compound, space group, system, method, remark, result, experimental value
Ac1 La1 Se1 Te3 Tl2, "Pm, monoclinic", -, B3LYP, -, computed bandgap 2.36 eV, -
COTe, R3m, -, rVV10, -, electron effective mass m* 0.94 m0, -
Al1 Ba2 O6 Ta1, "Fm-3m, cubic", -, MACE-MPA-0+D3(BJ) (machine-learned potential), without LO-TO splitting, maximum zone-center phonon frequency (no LO-TO splitting) 762 cm^-1, -
GaSF, P3m1, at 1 GPa, AK13, -, electron effective mass m* 0.40 m0, -
Co2 La1 Zn2, "I4/mmm, tetragonal", -, MACE-MPA-0 (machine-learned potential), without LO-TO splitting, maximum zone-center phonon frequency (no LO-TO splitting) 243 cm^-1, -
PbSiGe2, Pmm2, on the lattice of SnSiGe2, SCAN, -, N(E) within ~0.2 eV of EF 0.054 states/eV per atom, -
C8H6Se2, "P21/c, monoclinic", -, TASK, doubtful, electron effective mass m* 2.81 m0, -
Ca1 Nb2 Se6, "C2/m, monoclinic", -, LDA, doubtful: it includes the strain energy of another functional's geometry, E_form -0.78 eV per atom, -
Ge1 Ni1, "C2/m, monoclinic", -, AM05, -, N(E) within ~0.2 eV of EF 0.390 states/eV per atom, -
inverse Heusler Mn2CoGe, "F-43m, cubic", -, PBEsol+SOC, doubtful, N(E) within ~0.2 eV of EF 0.834 states/eV per atom; highest spin magnetic moment among all atomic sites 2.648 μ_B; largest single-atom μ_orb (magnitude) 0.027 μ_B, -
Ge1 Mn1 Se4, "C2/m, monoclinic", spins ferromagnetic, rVV10, -, computed bandgap 0.00 eV, -
Sc4ZrFe5, P4/mmm, at 2 GPa, GGA-PBEsol, -, magnetic moment 0.22 μB per atom, -
A15 Nb, -, -, MACE-MPA-0 (machine-learned potential), -, volume 18.8 A^3/atom, Nb (Im-3m): volume 18.56 Å³/atom (diffraction)
Cd1 Pd2 Pt1, "P4/mmm, tetragonal", -, GGA-PBEsol, -, compression modulus 186 GPa, -
Cr1 Cu1 O2, "P63/mmc, hexagonal", -0.75% biaxial strain in the (0001) plane, PBEsol+DMFT, -, maximum dynamically screened moment of a d shell in the paramagnetic state 2.904 μ_B; max. d-shell μ_inst 3.050 μ_B, -
Na2 O1, "Fd-3m, cubic", +1% biaxial strain in the (111) plane, LDA, -, computed Eg^dir 1.291 eV, -